Simulation summary

| Compound | Space group | System | Theory | Remark | Bulk elastic modulus [GPa] | measured |
|---|---|---|---|---|---|---|
| InAu₂Sb₃ | P3m1, no. 156 | - | PET-OMAD-S (machine-learned potential) | - | 56 | - |
| NbTiSe₄ | Pmn2₁, no. 31 | - | MACE-MPA-0 (machine-learned potential) | - | 51 | - |
| Cu3Au-type La₃In | - | - | PBEsol | - | 44 | - |
| Li₂VNbO₆ | R3, no. 146 | - | PET-MAD-S 1.6 (machine-learned potential) | - | 103 | - |
| Mg₃PAs | Pmm2, no. 25 | - | r2SCAN | - | 54 | - |
| indium(III) phosphide (InP) | P-6m2, no. 187 | - | PBE | - | 65 | InP (zincblende, F-43m): bulk modulus = 72.3 GPa |
| ScInAl2S6 | R3 | - | PBEsol | - | 92 | - |
| Mg4S3Te | P3m1 | - | PBEsol | - | 51 | - |
| YMnGa | P4/nmm, no. 129 | - | PBEsol | - | 86 | - |
| CaMgV₂P₄ | P4/mmm, no. 123 | - | MACE-MPA-0 (machine-learned potential) | - | 70 | - |
| YNbC₂ | R-3m, no. 166 | - | MACE-MPA-0 (machine-learned potential) | - | 206 | - |
| Ca3SnO | Pm-3m | on the lattice of Sr3SnO | PBEsol | - | 23 | - |
| copper (Cu) | Fm-3m, no. 225 | - | PBEsol | - | 165 | bulk modulus = 133 GPa (298 K) |
| orthorhombic thallous iodide | - | - | optB88-vdW | - | 17 | bulk modulus = 17.1 GPa |
| spinel MnNi₂O₄ | - | - | SevenNet-l3i5 (machine-learned potential) | not the ground state | 149 | - |
| CsKPtF₆ | F-43m, no. 216 | - | PET-OMAD-S+D3(BJ) (machine-learned potential) | - | 20 | - |
| Ru₃Cu | Pmm2, no. 25 | - | PET-OMAD-S (machine-learned potential) | - | 277 | - |
| SrMgFeH6 | F-43m | - | PBEsol | - | 64 | - |
| InGaPSb | Pmm2, no. 25 | - | PET-OMat-S (machine-learned potential) | - | 50 | - |
| fluorite-type cobalt disilicide | Fm-3m, no. 225 | - | MACE-MPA-0 (machine-learned potential) | - | 194 | CoSi2 (Fm-3m): bulk modulus = 158 GPa (298 K, 660 A film on Si(100), from fitted C11 and C12, Brillouin scattering) |
| Rb₃Ta₂NbO₉ | P-3m1, no. 164 | - | SevenNet-l3i5 (machine-learned potential) | - | 179 | - |
| MnCoB₂ | Amm2, no. 38 | - | PET-OMat-S (machine-learned potential) | - | 246 | - |
| CsKTe | F-43m, no. 216 | - | PBEsol | - | 12 | - |
| HgCd₃S₃Se | P3m1, no. 156 | - | SevenNet-0 (machine-learned potential) | - | 48 | - |
| rock-salt GeS | Fm-3m | - | rev-vdW-DF2 | - | 66 | GeS (alpha-SnS type, Pnma): bulk modulus = 40.7 GPa |
| lead metasilicate (PbSiO₃) | Cmcm, no. 63 | - | PBE+D3(BJ) | - | 130 | PbSiO3 (P2/c): bulk modulus = 52 GPa (synchrotron X-ray diffraction in a diamond anvil cell with helium) |
| HfTi₃NbN₅ | R3m, no. 160 | - | SevenNet-0 (machine-learned potential) | - | 264 | - |
| LaH₂F | P6/mmm, no. 191 | - | WC | - | 58 | - |
| KIn₂Ga | F-43m, no. 216 | - | PBEsol | - | 30 | - |
| MoCd₃ | Pm-3m, no. 221 | - | PBEsol | - | 125 | - |
| AlGaP₂Se₈ | C2, no. 5 | - | MACE-MPA-0+D3(BJ) (machine-learned potential) | - | 28 | - |
| PbSi₅C₆ | P3m1, no. 156 | - | PET-MAD-S 1.6 (machine-learned potential) | - | 185 | - |